Calculated properties

When BaZrO₃ (BZO) (I4/mcm) is calculated with rigid-ion Morse (force field) (remark: doubtful), the mean atomic volume is 14.8 Å^3/atom. In experiments on BaZrO3 (Pm-3m), the volume is 14.73 Å³/atom (diffraction). We ran GGA-PBE on a (010) slab of MnP-type palladium monosilicide (Pnma) (5.2 Å film) and found that its avg. NN distance rNN is 2.407 Å, its distance between the top and bottom atomic planes of the slab is 3.153 Å and its smallest interatomic separation is 2.398 Å.